First-principles data

AsGe2La6Te3 (C2/m, no. 12) | r2SCAN+rVV10 | cell volume per atom: 32.2 Å³ per atom
Br7IPa3 (P3m1, no. 156) | r2SCAN+rVV10 | cell volume per atom: 31.9 Å³ per atom
Hf4CoGe (hafnium cobalt germanide) (I422, no. 97) | r²SCAN | cell volume per atom: 18.6 Å³ per atom
Y2In3 intermetallic (Fdd2, no. 43) | r²SCAN | cell volume per atom: 26.2 Å³ per atom
TiWMn intermetallic (I4mm, no. 107) | r²SCAN | cell volume per atom: 14.1 Å³ per atom
Ca2Ag intermetallic (I4/mcm, no. 140) | r²SCAN | cell volume per atom: 31.1 Å³ per atom
Nb3STe (P21/m, no. 11) | r²SCAN | cell volume per atom: 20.3 Å³ per atom
Cs2GeHg2I4 (I4/mmm, no. 139) | r2SCAN+rVV10 | cell volume per atom: 38.5 Å³ per atom
Cl3OP (Pnma, no. 62) | r2SCAN+rVV10 | cell volume per atom: 23.5 Å³ per atom
Ca2Rh5SnB2 (calcium rhodium tin boride) (P4/mbm, no. 127) | r²SCAN | cell volume per atom: 14.5 Å³ per atom
ZrRh5 intermetallic (Cmmm, no. 65) | r²SCAN | cell volume per atom: 14.8 Å³ per atom
Zr6Co2Ir intermetallic (Immm, no. 71) | r²SCAN | cell volume per atom: 19.0 Å³ per atom
FeNi4Rh intermetallic (P6/mmm, no. 191) | r²SCAN | cell volume per atom: 11.5 Å³ per atom
YPdGe (yttrium palladium germanide) (Imm2, no. 44) | r²SCAN | cell volume per atom: 19.4 Å³ per atom
Ti2CoGa intermetallic (P4/mmm, no. 123) | r²SCAN | cell volume per atom: 14.6 Å³ per atom
Y6AuTe3Se2 (C2/m) | r2SCAN+rVV10 | cell volume per atom: 26.9 Å³ per atom
hexagonal diamond Sn (P63/mmc) | r²SCAN | cell volume per atom: 35.4 Å³ per atom; vs lab value: Sn (I41/amd): volume = 27.06 Å³/atom (298 K, diffraction)
tetragonal cesium tin iodide | r2SCAN+rVV10 | cell volume per atom: 45.9 Å³ per atom; vs lab value: CsSnI3 (Pnma): volume = 43.59 Å³/atom (300 K, diffraction)
Ba3In9Bi2 (Immm) | r²SCAN | cell volume per atom: 31.6 Å³ per atom
K2SrMgCl6 (potassium strontium magnesium chloride) (P21/c, no. 14) | r2SCAN+rVV10 | cell volume per atom: 27.2 Å³ per atom
Rb5CuCl6 (rubidium copper chloride) (C2/m, no. 12) | r2SCAN+rVV10 | cell volume per atom: 33.2 Å³ per atom
CoPtSi (cobalt platinum silicide) (F-43m, no. 216) | r²SCAN | cell volume per atom: 13.8 Å³ per atom
CsAcZnSe3 (cesium actinium zinc selenide) (Cmcm, no. 63) | r2SCAN+rVV10 | cell volume per atom: 33.9 Å³ per atom
AgVO3·H2O (Pnma, no. 62) | r2SCAN+rVV10 | cell volume per atom: 11.7 Å³ per atom; vs lab value: volume = 12.87 Å³/atom (diffraction)